First-principles data

Crystal & Space group & Case & measured & Functional & Remark & Result \\
\hline
Ba2CaMoO6 & I4/m & neutral Mo vacancy, 40-atom cell & - & DFT-PBE & - & total spin magnetic moment of the cell 6 μ_B; largest on-site spin moment 0.888 μ_B \\
TiGeSi & - & thin film exposing the (010) face, around 8 Å in thickness, indices relative to the ordered structure's axes & - & DFT-PBE & - & theoretical energy band gap 0.00 eV \\
ordered InSe$_{0.5}$S$_{0.5}$ & No. 8 & two-dimensional crystal, 2 ML & - & PBE+D3(BJ) & - & cleavage energy E$_{cl}$ 0.30 J m-2 \\
TaW3Mo2 & Amm2 & - & - & DFT-PBE & doubtful: it includes the strain energy of another functional's geometry & enthalpy of formation -0.07 eV per atom \\
GaN & No. 166 & - & GaN (P63mc): formation enthalpy -130 kJ/mol (a quantity whose measured values have been debated) & DFT (LDA) & doubtful: it includes the strain energy of another functional's geometry & enthalpy of formation -0.21 eV per atom \\
PbSnSe2 & R-3m & - & - & DFT (LDA) & - & theoretical energy band gap 0.00 eV \\
Ga3AlPAs3 & Amm2 & neutral As interstitial, 32-atom cell, from the pure elements & - & PET-OMat-S (machine-learned potential) & - & defect formation energy 3.17 eV \\
ordered Mg$_{0.4}$Zn$_{0.6}$O & No. 160 & - & - & DFT-PBE & - & unit cell dimension a 3.269 Å; lattice parameter c 39.93 Å \\